First-principles data

W₃MoSe₅Te₃ (No. 156), +4.5% shear strain between [11-20] and [0001] by GLLB-SC (remark: doubtful) → directional harmonic mean hole mass ⟨1/m_h*⟩⁻¹ 0.755 m0
CuSn₂ZnO₄ (No. 129) by r2SCAN+D3(BJ) → average volume per atom 14.3 Å^3/atom
Ca₂Hg₂CSe (No. 174) by PET-OMat-S (machine-learned potential) → lowest zone-centre optic mode frequency (negative when imaginary) -64.92 cm^-1
Nb₄TiCN₄ (No. 160) by PET-OMat-S (machine-learned potential) → Hill-averaged shear modulus G_H 115.9 GPa, Young's modulus (Voigt–Reuss–Hill average) 304.6 GPa, C11 423.8 GPa, C12 169.9 GPa, C13 221.8 GPa, C33 383.6 GPa [lab value: Nb4TiCN4 (alloy, Fm-3m): Young's modulus = 460 GPa (sound velocity)]
CoCu (No. 156), -0.5% biaxial strain in the (0001) plane by PBE → lattice constant a 2.498 Å, c 16.91 Å, calculated density 8.902 g cm⁻³, average nearest-neighbor distance 2.480 Å, shortest Cu–neighbor distance in the first coordination shell 2.498 Å, maximum distance from Cu to its first-shell neighbors 2.592 Å
Ca₂TiRuO₆ (No. 123) by PBEsol (remark: doubtful: it includes the strain energy of another functional's geometry) → ΔH_f -2.53 eV atom⁻¹
Mo2S3Se (P3m1), +1% uniaxial strain along [1-100] by GFN1-xTB (tight binding) (remark: doubtful: it relaxed to a cell whose proportions differ from the given one's by over 8%) → strain energy per atom 0.735 meV per atom, σ_uniaxial (tensile > 0) 1.262 GPa
Sr₂ZrPbO₆ (No. 225) by PBE → electron effective mass 0.38 m0
Li₂CoTiO₄ (No. 1), P1 order by rigid-ion Morse (force field) (remark: not the ground state) → average volume per atom 9.2 Å^3/atom
Mo₂Te₃S, 2D form by rSCAN (remark: doubtful) → conduction band minimum below the vacuum level 3.66 eV
NaZnAs (No. 129), on the lattice of NaZnSb by HSEsol → computed direct band gap 0.678 eV
A-type gadolinium oxide, +1.6% uniaxial strain along [0001] by SevenNet-0+D3(BJ) (machine-learned potential) → average volume per atom 14.2 Å^3/atom [lab value: unstrained Gd2O3 (Ia-3): volume = 15.70 Å³/atom (diffraction)]
CaAl₂HfO₆ (No. 44), +2.4% uniaxial strain along [100] by LDA → electron effective mass 1.07 m0
Sr₂Pd₂In (No. 15) by LAK → computed band gap E_g 0.00 eV
cubic strontium fluoride, at 4 GPa by PBE → static dielectric constant 6.8 [lab value: SrF2 (fluorite, Fm-3m) at ambient pressure: static permittivity = 6.5 (298 K)]
InGaTe2 (P-6m2), +0.8% biaxial strain in the (0001) plane by r2SCANh → computed direct band gap 0.990 eV
CoFe (No. 65), +4.5% uniaxial strain along [100] by PBE → magnetization M 2.18 μ_B/atom [lab value: unstrained CoFe (ordered CsCl type, Pm-3m): saturation moment per atom = 2.5 μB (298 K, atomically ordered, approximate value)]
chalcopyrite copper gallium diselenide, +1.5% biaxial strain in the (001) plane by PET-OMat-S (machine-learned potential) → strain energy per atom 2.311 meV per atom, average of the two in-plane principal stresses (tension taken as positive) 1.090 GPa
CaIn₂ (No. 194), +1.2% biaxial strain in the (0001) plane by LDA → computed band gap E_g 0.00 eV
CaIn₂Si₂ (No. 99) by PBE+D3(BJ) → average volume per atom 27.4 Å^3/atom
RuCuAl₄ (No. 65), +2% biaxial strain in the (100) plane by LDA → average volume per atom 13.9 Å^3/atom
Ag₃Pt₃Si₂ (No. 47) by r2SCAN+rVV10 → computed band gap E_g 0.00 eV
chalcopyrite ZnGeP2 (I-42d) by PBE → average volume per atom 20.5 Å^3/atom [lab value: volume = 20.05 Å³/atom (diffraction)]
Be₄TaCr (No. 194) by PBE → magnetization M 0.00 μ_B/atom